Simulation summary

- W2TaN3 (P-6m2, hexagonal), +1% (0001) biaxial strain: PET-OMAD-S (machine-learned potential) energy relative to the unstrained cell 3.361 meV/atom, mean in-plane stress, positive in tension 5.171 GPa
- GaSbSeTe2, free-standing 2D crystal: DFT-PBEsol (remark: without LO-TO splitting) top optical phonon 199 cm⁻¹
- FeSiAs (F-43m, cubic): MACE-MPA-0 (machine-learned potential) longitudinal speed of sound in a polycrystal 4.401 km/s, transverse speed of sound in a polycrystal 1.175 km/s, elastic Debye temperature 165.5 K
- B-Ta2O5, +2.4% (001) biaxial strain: DFT-PBEsol (remark: doubtful) mean electron mass 1.79 electron masses
- CoMnLi2P2 (P-4m2, tetragonal), +0.5% (001) biaxial strain: DFT-PBEsol volume 13 Å³ per atom
- Cr3B4 (Immm, orthorhombic): optB86b-vdW volume 8 Å³ per atom [experiment: volume = 8.20 Å³/atom (diffraction)]
- PdPtFe2 (P4/mmm, tetragonal): MACE-MPA-0 (machine-learned potential) volume 14 Å³ per atom
- ordered GaTe0.25Se0.25S0.5 (P3m1, trigonal): DFT-r2SCAN (remark: doubtful: it includes the strain energy of another functional's geometry) energy of formation -0.6 eV per atom
- ordered Hf0.5Zr0.5O2 (Cmmm, orthorhombic), external pressure of 8 GPa: DFT-PBEsol lowest optical phonon at the zone centre (negative if imaginary) 65.80 cm⁻¹, mean electronic relative permittivity 4.936, long-wavelength refractive index (mean over directions) 2.222
- Al2ScYO6 (P-3m1, trigonal): DFT-PBE lowest optical phonon at the zone centre (negative if imaginary) 118.8 cm⁻¹
- AlGa2As3 (P3m1, trigonal): DFT-PBE volume 24 Å³ per atom
- Hf3ZrCN3 (Pm), +2.4% uniaxial strain along [100], other dimensions held: rev-vdW-DF2 density of states within about 0.2 eV of the Fermi level 0.269 states/eV per atom
- CdSnGe2As4 (Cm, monoclinic): PET-OMat-S (machine-learned potential) bulk modulus 26 GPa
- Sr2TiZrO6 (P4/mmm): MACE-MPA-0 (machine-learned potential) energy of formation -3.3 eV per atom
- Ti2ZrBa3O9 (P4mm, tetragonal): DFT-PBEsol calculated smallest direct gap 2.015 eV
- AuO2 (Fd-3m): MACE-MPA-0 (machine-learned potential) longitudinal speed of sound in a polycrystal 4.245 km/s, transverse speed of sound in a polycrystal 1.999 km/s, elastic Debye temperature 264.3 K